alpha-lithium magnesium nitride (F-43m, no. 216)
functional: hybrid DFT (HSE06)
calculated VBM–CBM gap: 3.54 eV
experimental value: LiMgN (alloy, Fm-3m): band gap 3.3 eV

Ca6SnSiNF (F-43m, no. 216)
functional: PET-MAD-S 1.6 (machine-learned potential)
G_VRH: 40.78 GPa
Young's modulus E in the Hill approximation: 96.06 GPa
frequency of the highest optical mode at Γ in the computed cell: 450.9 1/cm
ν_H: 0.178
v_L (polycrystal): 5.803 km s⁻¹
speed of sound (shear waves, polycrystal): 3.633 km s⁻¹

NbMo2Se4Te2 (Cm, no. 8)
functional: rVV10
D(E) averaged from about 0.2 eV below to about 0.2 eV above E_F: 0.568 states/eV per atom

(010)-oriented La2SnO5 surface (Pbam, no. 55), 9.7 Å thick layer
functional: r2SCAN+rVV10
surface energy γ: 1.60 J/m^2

lead(II) iodide (PbI2) (Cmc21, no. 36)
functional: rVV10
G_VRH: 7.05 GPa
Young's modulus E in the Hill approximation: 18.51 GPa
ν_H: 0.313
experimental value: PbI2 (CdI2 type, P-3m1): shear modulus 6.59 GPa (298 K, Hill average from single-crystal constants, Brillouin scattering), Poisson's ratio 0.313 (298 K, Hill average of single-crystal elastic constants, Brillouin scattering)

BaSrAg2Te2F2 (P4mm), H substituting for F, 1 in 8
functional: PET-MAD-S 1.6 (machine-learned potential)
ΔE_sub: 5.35 eV

GeSbTe3, Se substituting for Sb in a sheet, 1 in 8
functional: DFT-PBEsol
work function: 4.82 eV

(11-20)-oriented Y3N2 surface (R-3m, no. 166), 5.2 Å thick layer
functional: r2SCAN+SOC
remark: doubtful: it includes the strain energy of another functional's geometry
surface energy γ: 1.55 J/m^2